First-principles data

PBEsol predicts that Al2As5GaIn2 (C2) (remark: doubtful) has a mean high-frequency relative permittivity of 13.10 and a mean long-wavelength refractive index of 3.619.
PBEsol+U gives Ba2CoO6U (Fm-3m) (remark: doubtful) a density of states within about 0.4 eV of the Fermi energy of 0.395 states/eV per atom and a spin polarisation near the Fermi level of -89.47 %.
BEEF-vdW gives the (110) surface of ScZrRuCo (F-43m) (6.7 Å film) a WF of 4.3 eV.
PBEsol predicts that Te substituting for S in AgHgSBr (Pmma) (1 in 8) has a ΔE_sub of 0.3 eV.
PBEsol gives a (10-11)-oriented film of MoTa6 (around 8 Å thick, {653} surface in the parent cubic setting, substitutional Hf on the outermost Ta sites) a mean NN distance of 2.710 Å, a thickness between the outermost atoms of 7.694 Å and a nearest-neighbour separation between a substitutional atom and the host film of 2.805 Å.
r2SCAN predicts that the (100) facet of GaSi2Y2 (Immm) (thickness t = 6.0 Å) has a density of states within about 0.2 eV of the Fermi energy of 0.675 states/eV per atom.
r2SCAN predicts that the (100) facet of AgBaFS (P4/nmm) (thickness t = 4.2 Å) has an E_vac − E_VBM of 4.3 eV.
r2SCAN predicts that the V_{La}⁰ defect in Al2LaPt3 (P6/mmm) (36-atom cell, chemical potentials of the pure elements) has a defect formation enthalpy ΔH_f of 2.8 eV.
r2SCAN+rVV10 predicts that As5BrW3 (Cm) (large pair separation) (remark: doubtful: it includes the strain energy of another functional's geometry) has a binding energy E_b of the defect pair (negative for attraction) of -0.370 eV.
r2SCAN predicts that the H_{O} defect in BiCuO2 (Immm) (site fraction 1/16) has a ΔE_sub of 3.5 eV.
PBEsol predicts that BiCuSr (R3m) has a mean atomic volume of 27 A^3/atom.
OFR2 gives the Y_{i}⁰ defect in Pd5TeY (P4/mmm) (28-atom cell, chemical potentials of the pure elements) (remark: doubtful: it includes the strain energy of another functional's geometry) a defect formation enthalpy ΔH_f of -1.0 eV.
HISS predicts that M-type LuO4Ta (C2/c) has a calculated widest gap in the density of states around E_F of 6.557 eV and a calculated energy gap between occupied and unoccupied states of 6.557 eV.
r2SCAN predicts that a neutral C vacancy (site 4 of 5) in Ti3TaWC5 (R3m) (40-atom cell) has a mean outward displacement of first-shell atoms from the defect site of 0.068 Å and a maximum host-atom displacement of 0.073 Å.
PBEsol gives the F_{i}⁰ defect in BiBr6HgRb (P312) (27-atom cell, chemical potentials of the pure elements) a defect formation enthalpy ΔH_f of -1.3 eV.
LDA gives the Ga_{Si} defect in S2Si (P2_1/c) (site fraction 1/12) (remark: doubtful: the moment doesn't fit the electron count, so bands are partly filled on this k-mesh) a total spin magnetic moment of the cell of 0.826 μ_B and a maximum atom-resolved spin moment of 0.132 μ_B.
r2SCAN predicts that Ni substituting for Ag in CsAgO (I4/mmm) (1 in 12) has a calculated widest gap in the density of states around E_F of 0.924 eV and a calculated energy gap between occupied and unoccupied states of 0.924 eV.
r2SCAN+rVV10+SOC gives BGe3Ta5 (P6_3/mcm) a density of states within about 0.4 eV of the Fermi energy of 0.402 states/eV per atom.
WC gives BaGe2Pd (R-3m) (remark: doubtful: it includes the strain energy of another functional's geometry) a formation energy per atom of -0.7 eV/atom.
HSE06 predicts that BeGeNa2Se4 (I-4) has a mean atomic volume of 24 A^3/atom.
PBEsol gives the Vac_{V}⁰ defect in scheelite-type O4VY (I4_1/a) (24-atom cell, chemical potentials of the pure elements) a defect formation enthalpy ΔH_f of 16.4 eV.
LDA gives the Pt_{Mg} defect in trirutile MgO6Ta2 (site fraction 1/4) (remark: doubtful: it includes the strain energy of another functional's geometry) a ΔE_sub of 7.2 eV.
revTPSS predicts that a neutral Al vacancy (site 1 of 2) in HgAl2SeTe3 (P1) (35-atom cell) has a total spin magnetic moment of the cell of 1 μ_B and a maximum atom-resolved spin moment of 0.291 μ_B.
PBEsol predicts that the (11-20) surface of Sr6Rh2Ag (P-31m) (7.4 Å film) has a WF of 2.6 eV.
r2SCAN+D3(BJ)-ATM predicts that Al3AsGa2Sb4 (Cm) has a hole conductivity effective mass (directional harmonic mean) of 0.162 m0.
r2SCAN predicts that the (001) facet of SbSc2Se (Pmmn) (thickness t = 13.8 Å) has a WF of 4.5 eV.
optB86b-vdW gives the (11-20) facet of CdCl6KSb (P312) (thickness t = 13.7 Å) (remark: doubtful: it includes the strain energy of another functional's geometry) a γ_surf of 0.3 J m-2.
r2SCAN+D3(BJ)-ATM predicts that Cd2Se3Zn (Imm2) has a calculated E_g^dir of 1.227 eV. When Cd2Se3Zn (alloy, P63mc) is measured, the band gap is 1.99 eV (295 K, photoluminescence).
HSE06 predicts that a neutral La vacancy (6-fold site) in La8As3P3N (R-3m) (30-atom cell) has a density of states within about 0.4 eV of the Fermi energy of 0.262 states/eV per atom.
PET-OMat-S+D3(BJ) (machine-learned potential) predicts that Bi2STeI2 (Pm) has a frequency of the lowest Γ-point optical mode (negative values denote imaginary frequencies) of 37.02 1/cm.
HSE06 predicts that MoPt (P4/mmm) has a calculated VBM–CBM gap of 0.0 eV.
LDA gives the V_{N}⁰ defect (site 2 of 2) in Ga3N2P (R3) (24-atom cell, chemical potentials of the pure elements) (remark: doubtful: it includes the strain energy of another functional's geometry) a defect formation enthalpy ΔH_f of 2.2 eV.